orthorhombic dicalcium silicide, ε_[010] = -2%, uniaxial | HSE06@PBE | computed smallest direct gap: 0.825 eV; vs lab value: unstrained Ca2Si (Pnma): band gap 0.9 eV (298 K)
Ni₂Zn₂BiAs (P4mm) | PBEsol | density of states within about 0.2 eV of the Fermi level: 0.436 states/eV per atom
NbMo (Cmmm) | PBE | density of states within about 0.2 eV of the Fermi level: 0.637 states/eV per atom | mean Fermi velocity: 7.526 10⁵ m/s
rock-salt cadmium monoxide | PBEsol | volume: 12.9 Å³/atom; vs lab value: volume 12.94 Å³/atom (diffraction)